DFT results

crystal, space group, system, theory, remark, result, lab value
SiTe2, "P21/c, no. 14", -, r2SCAN+rVV10, -, density 4.66 g/cc; cohesive energy 3.35 eV/atom, "SiTe2 (CdI2 type, P-3m1): density 4.39 g/cm³ (pycnometry)"
(101) chalcopyrite CuAlS2 surface, "I-42d, no. 122", -, r2SCAN, -, γ_surf 0.63 J/m², -
(122) TiMnCo4Ge2 surface, "Amm2, no. 38", -, r2SCAN, -, γ_surf 1.98 J/m², -
CuO, "R-3c, no. 167", -, r2SCAN+U, -, magnetic moment per atom 0.00 μB/atom, -
Sn5Si, "Pma2, no. 28", -, r2SCAN, -, volume per atom 33.0 Å³/atom, -
YMg3AsP2, "P-3m1, no. 164", -, r2SCAN+rVV10, -, density 3.14 g/cc; E_compound − E_competing phases 48 meV/atom; cohesive energy 3.91 eV/atom, -
Y2IrO5, "Pnma, no. 62", -, r2SCAN, -, volume per atom 13.5 Å³/atom, -
LiNi5CoO8, "Immm, no. 71", transition: Néel, HSE06 fit to orders, -, mean-field Néel temperature T_N from HSE06 energy mapping 419 K; Curie-Weiss temperature from HSE06 energy mapping -435 K; magnon band width W_mag (HSE06 fit to spin configurations) 113 meV; spin-wave speed c from a spin model fitted to HSE06 energies of magnetic orderings 40.9 km/s, -
ZrAsTe, Immm, -, r2SCAN+rVV10, -, density 7.15 g/cc; cohesive energy 4.88 eV/atom; DOS(E_F) 0.09 per eV per atom, -
Ge4Se3S, P-1, -, r2SCAN+rVV10, -, G 21 GPa; E-modulus 51 GPa, -
Ge2As2Te5, "P-3m1, no. 164", -, r2SCAN+D4, without spin-orbit coupling, calculated energy gap 0.19 eV, -
(20-25) Th2Mn3Al surface, "R-3m, no. 166", -, r2SCAN, -, γ_surf 1.49 J/m², -
YNiO(BO3), "P21/c, no. 14", -, r2SCAN+U, -, density 4.74 g/cc; E_compound − E_competing phases 88 meV/atom, -
LiMnSBr, "Pmn21, no. 31", -, r2SCAN+U+rVV10, -, maximum magnetic moment on an individual atom 4.29 μ_B; net magnetization 0.00 T; E(lowest non-FM order) − E(FM) -60 meV per magnetic atom, -
Mn2Sn, "P63/mmc, no. 194", -, r2SCAN, -, ΔE_f -0.01 eV/atom, -
cubic CdF2, -, -, HSE06, -, "calculated smallest direct band-gap energy E_g,dir 5.80 eV", smallest direct gap 8.7 eV